Simulation summary

* Y2MoO6 (P2/c): r2SCAN meta-GGA energy of formation -3.20 eV per atom
* magnesium hafnium tin selenide Mg₂HfSn₂Se₈ (P2₁, no. 4): r²SCAN+rVV10 density 5.45 g/cm³, energy above competing phases 44 meV/atom, cohesive energy 3.96 eV/atom
* Sc2CBr (P63/mmc): r2SCAN meta-GGA energy of formation -1.19 eV per atom
* copper phosphide CuP₂ (P2₁/c, no. 14): DD-r²SCANH with spin-orbit coupling computed band gap 1.33 eV [lab value: band gap = 1.55 eV (optical absorption edge at room temperature)]
* copper antimonide Cu₃Sb (Cmcm, no. 63): r2SCAN meta-GGA density 8.70 g/cm³, energy above competing phases 39 meV/atom, cohesive energy 3.52 eV/atom, states at Fermi level 0.34 per eV per atom
* intermetallic CaIr (I4₁/amd, no. 141): r2SCAN meta-GGA volume 24.2 Å³ per atom
* calcium vanadium oxide Ca₃V₂O₈ (R-3c, no. 167): r2SCAN meta-GGA shear modulus 36 GPa, Young's modulus 96 GPa
* barium yttrium gold telluride BaYAuTe₃ (Cmcm, no. 63): r²SCAN+rVV10 volume 31.6 Å³ per atom